Calculated properties

We ran GW (G0W0 from PBE) on Ga2AlBN4 (space group Pm) (-3% biaxial strain in the (001) plane) and found that its computed direct gap E<sub>g</sub>,dir is 3.356 eV.
When ordered GaP<sub>0.25</sub>As<sub>0.75</sub> (space group Cm) is calculated with HSE03, the computed direct gap E<sub>g</sub>,dir is 1.177 eV. In experiments on GaP0.25As0.75 (alloy, F-43m), the band gap is 1.72 eV (film, photoluminescence).
We ran HSE06 on Li4TiCO6 (space group C2) (-1% biaxial strain in the (001) plane) and found that its computed direct gap E<sub>g</sub>,dir is 6.209 eV.
We ran PBEsol on CdMg4O5 (space group I-4m2) and found that its computed direct gap E<sub>g</sub>,dir is 1.810 eV.
We ran HSE06@PBE on bridgmanite (magnesium metasilicate) (space group Pnma) (+0.75% uniaxial strain along [100]) and found that its computed direct gap E<sub>g</sub>,dir is 7.826 eV. In experiments on unstrained MgSiO3 (enstatite, Pbca), the band gap is 8.8 eV (300 K, normal-incidence specular reflectance).
We ran PBE0 on ordered ZnSe<sub>0.5</sub>Te<sub>0.5</sub> (space group P3m1) and found that its computed direct gap E<sub>g</sub>,dir is 2.068 eV. When ZnSe0.5Te0.5 (alloy, F-43m) is measured, the band gap is 2.12 eV.
When a 2D form of C (carbon) (+3% uniaxial strain along a shortest lattice vector) is calculated with GFN1-xTB (tight binding) (remark: doubtful: the gap is so narrow that the bands may be crossed or inverted), the computed direct gap E<sub>g</sub>,dir is 0.037 eV.
We ran HSE06@PBE on SiP<sub>2</sub>O<sub>7</sub> (silicon diphosphate) (space group P6<sub>3</sub>/m) (+3% biaxial strain in the (0001) plane, other dimensions held) and found that its computed direct gap E<sub>g</sub>,dir is 7.722 eV.
We ran HSE06 on a sheet of SnPtSe4 (on the lattice of SnPtS4) and found that its computed direct gap E<sub>g</sub>,dir is 1.786 eV.
We ran PBEsol on K2SnF6 (space group P-3) and found that its computed direct gap E<sub>g</sub>,dir is 5.320 eV.
When Ga2InP3 (space group P3m1) (-2.25% biaxial strain in the (0001) plane) is calculated with GLLB-SC, the computed direct gap E<sub>g</sub>,dir is 1.904 eV.
We ran HSE06@PBE on ordered In<sub>0.5</sub>GaAl<sub>0.5</sub>O<sub>3</sub> (space group R3) (+0.5% biaxial strain in the (0001) plane) and found that its computed direct gap E<sub>g</sub>,dir is 4.021 eV.